Simulation summary

| crystal | space group | case | functional | remark | volume [Å³ per atom] | experiment |
|---|---|---|---|---|---|---|
| ScAu | No. 129 | - | GGA-PBEsol | - | 19.7 | ScAu (Pm-3m): volume 19.14 Å³/atom (diffraction) |
| HfV4 | No. 12 | - | MACE-MPA-0 (machine-learned potential) | doubtful: it relaxed to a cell whose proportions differ from the given one's by over 8% | 15.4 | - |
| ordered MgHf0.5Ti0.5O3 | No. 146 | - | HSE | - | 10.7 | - |
| Ag2CdSiS4 | No. 31 | - | PBEsol+D3 | - | 21.0 | - |
| rock-salt HfC | - | - | WC | - | 12.3 | - |
| ordered Mg0.5Zn0.5O | No. 129 | - | optB88-vdW | - | 9.9 | - |
| ordered Hg0.5Zn0.5Se0.75Te0.25 | No. 5 | - | PET-MAD-S 1.6 (machine-learned potential) | - | 27.3 | - |
| BeH2 | No. 122 | - | GGA-PBEsol | - | 7.6 | BeH2 (Ibam): volume 8.09 Å³/atom (diffraction) |
| CaMg2N2 | No. 164 | ε_[0001] = -2.25%, uniaxial | CHGNet 0.3.0 (machine-learned potential) | - | 13.3 | - |
| KB3S5 | No. 1 | ε_[010] = +2.4%, uniaxial | r²SCAN+D3(BJ) | - | 20.3 | - |
| Sr5CdO6 | C2/m | - | MACE-MPA-0 (machine-learned potential) | - | 16.8 | - |
| ordered Sc2Hf0.5Ti0.5Ir3 | No. 12 | - | HSE | - | 16.4 | - |
| CaTe | No. 194 | 1.5 GPa, wurtzite starting geometry | GGA-PBEsol | - | 36.9 | CaTe (Fm-3m) at ambient pressure: volume 31.93 Å³/atom (diffraction) |
| CaAl2C2 | P-3m1 | - | MACE-MPA-0 (machine-learned potential) | - | 13.1 | - |
| ordered Mg0.5Hg0.5O | No. 166 | at 4 gigapascals | r²SCAN | - | 12.9 | - |
| MgI2 | No. 166 | - | rev-vdW-DF2 | - | 34.3 | MgI2 (P-3m1): volume 34.18 Å³/atom (150 K, diffraction) |
| Be2PbS3 | No. 164 | - | r²SCAN | - | 16.4 | - |
| Cs3O4F | I4/mmm | - | GGA-PBEsol | - | 23.4 | - |
| LaNiAl3 | No. 107 | - | r²SCAN+rVV10 | - | 19.1 | - |
| CsRbZnTe | F-43m | - | WC | - | 37.4 | - |
| BaNa2Mg | Fm-3m | - | SCAN | - | 37.4 | - |
| Mg3Zn2Se2Te3 | R3m | +1% biaxial strain in the (10-10) plane | BLYP | - | 32.1 | - |
| Ca3TaN3 | No. 63 | - | r²SCAN | - | 17.1 | - |
| Pd9Al2Sn | No. 164 | - | HISS | - | 15.0 | - |
| ordered Mg0.25Cd0.5Hg0.25Se0.25Te0.75 | No. 8 | - | AM05 | - | 33.0 | - |
| WGe5C6 | No. 21 | - | AM05 | - | 12.5 | - |
| Zr3N2 | No. 166 | at 1.5 gigapascals | r²SCAN | - | 14.4 | - |
| In8Bi3P5 | No. 119 | - | r²SCAN | - | 30.1 | - |
| ordered Sc0.5In0.5N | No. 25 | - | PET-OMat-S (machine-learned potential) | - | 12.3 | - |
| Ti3C2Si | P63/mmc | - | r²SCAN+SOC | - | 12.0 | volume 12.06 Å³/atom (diffraction) |
| Pt2B3 | No. 194 | - | GGA-PBEsol | - | 10.5 | - |
| Hf3Ge3N8 | No. 166 | biaxial ε∥ = -3%, (11-20) plane | r²SCAN | - | 11.3 | - |